First-principles data

- WO3 (space group P4/nmm), Nb substituting for W, 25% Nb: r²SCAN lattice parameter a 5.398 Å, mean distance between the dopant and its 6 nearest neighbours 1.978 Å, relative change in volume per atom 1.874 %
- GeO2 (space group C2/m), (001) surface, 19.2 Å film: PET-MAD-S 1.6 (machine-learned potential) specific surface energy 0.48 J/m^2
- In2GaP3(11-20) slab (space group P3m1), 8.1 Å slab: PBE+D3 electron affinity 3.85 eV
- Li3In2 (space group R-3m): revPBE near-Fermi-level density of states (DOS, window half-width ≈ 0.4 eV) 0.212 states/eV per atom
- ScAu3(0001) slab (space group P63/mmc), 9.6 Å slab: r²SCAN (remark: doubtful) near-Fermi-level density of states (DOS, window half-width ≈ 0.2 eV) 0.629 states/eV per atom
- Mo4SOSe3Te3 (space group Pm): GGA-PBE (remark: doubtful: it includes the strain energy of another functional's geometry) energy relative to the composition-weighted average of Mo4S2Se3Te3 and Mo4O2Se3Te3 in their Pm forms 0.076 meV atom⁻¹
- In2AlP2As (space group P3m1), substitutional germanium impurity at the arsenic site, 1 out of 4: r2SCANh (remark: doubtful) computed largest energy gap near the Fermi level 0.913 eV, net spin magnetic moment per cell 0.000 Bohr magnetons, largest local spin magnetic moment μ_spin 0.000 Bohr magnetons
- ScNbO4 (space group I-4m2): GGA-PBE computed band-gap energy 2.14 eV [experiment: ScNbO4 (monoclinic wolframite-type, P2/c): band gap 4.8 eV (powder, UV-vis diffuse reflectance)]
- FeCoNiAl (space group P4mm): GGA-PBEsol magnetization M 1.11 Bohr magnetons per atom
- KNaAlGaTe4 (space group I222): GGA-PBEsol formation energy -0.66 eV per atom
- In2Al3As5 (space group Cm), neutral antisite indium on the aluminum sublattice (site 2 of 3), 30-atom supercell: GGA-PBEsol mean radial displacement of the defect's first coordination shell (positive outward) 0.133 Å, maximum atomic displacement in the host lattice 0.147 Å
- Zr2N(100) slab (space group P42/mnm), 8.1 Å slab: GGA-PBEsol work function φ 3.33 eV
- MoSeTe (space group P63mc), neutral molybdenum vacancy, 24-site supercell, all Δμ = 0 relative to the elemental phases: rev-vdW-DF2 E_form 3.67 eV
- InAlO3 (space group R3c): RPBE electron band mass 0.29 m_e
- SnCuO2 (space group P4mm), 2D slab, 1L nanosheet: PBE+D3(BJ) cleaving energy 0.36 J/m^2
- HfZrTi2O8 (space group P1): GGA-PBE highest Γ-point phonon frequency of the simulation cell 745.4 cm^-1, energy relative to the composition-weighted average of HfTiO4 and ZrTiO4 in their P21 forms 0.324 meV atom⁻¹